Simulation summary

high-temperature hexagonal CsCuCl₃, at 2 GPa | PBE | V/N 25.4 Å³/atom [measured: CsCuCl3 (P6122) at ambient pressure: volume = 26.94 Å³/atom (diffraction)]
CsCl-type CoFe, uniaxial strain ∥ [110]: -2% | MEAM (force field) (remark: without LO-TO splitting) | maximum zone-center phonon frequency (no LO-TO splitting) 294 cm^-1